MnIr$_2$Al$_3$ (P4/mmm, #123); r2SCAN+SOC; magnetic moment 0.4 μB/atom
Bi$_2$ScAlO$_6$ (R3, #146), biaxially strained by +0.75% in the (0001) plane; HSE06+BSE; refractive index at 589 nm with excitons 2.582
Zr$_2$TiSb (P4/mmm, #123); SevenNet-l3i5 (machine-learned potential); elastic constant C44 35.77 GPa; Poisson's ratio (Hill average) 0.413
In$_3$Al$_2$Sb$_2$As$_3$ (R3m, #160), -2% uniaxial deformation along [1$\bar{1}$00]; DFT-PBEsol (remark: without LO-TO splitting); highest zone-center phonon 355 cm-1
BaSnF6 (R-3m), -2% uniaxial strain along [11-20]; DFT-r2SCAN; mean transverse strain 0.633 %
BeZnTe$_2$ (Cm, #8); DFT-r2SCAN; formation energy -0.5 eV/atom
TiNi2Sn (Fm-3m); DFT-HSE06; volume 14 Å³/atom [experiment: volume = 14.11 Å³/atom (diffraction)]
antiperovskite Ca3SnO (Pm-3m), +0.75% biaxial strain in the (110) plane; DFT-PBEsol; lowest optical phonon at the zone centre (negative if imaginary) 108.6 cm⁻¹
ZrTiZn$_{10}$ (C2/m, #12); PET-OMAD-S (machine-learned potential); shear modulus (Hill average) 49.11 GPa; Young's modulus (Hill average) 126.3 GPa; highest zone-centre vibration of the computed cell 279.9 cm⁻¹; energy of mixing from TiZn5 and ZrZn5 in the Cmmm structure 7.402 meV/atom; Poisson's ratio (Hill average) 0.286; longitudinal speed of sound in a polycrystal 4.699 km/s
K$_3$CuAg$_2$C$_6$ (C2/m, #12); DFT-r2SCAN; computed band gap 2.2 eV
La2Pt2IBr (C2/m); vdW-DF3-opt1 (remark: doubtful); hole mass (harmonic mean over directions) 0.748 m_e
Sc2FeRuIn2 (Amm2); optB86b-vdW (remark: doubtful: the gap is so narrow that the bands may be crossed or inverted); computed band gap 0.0 eV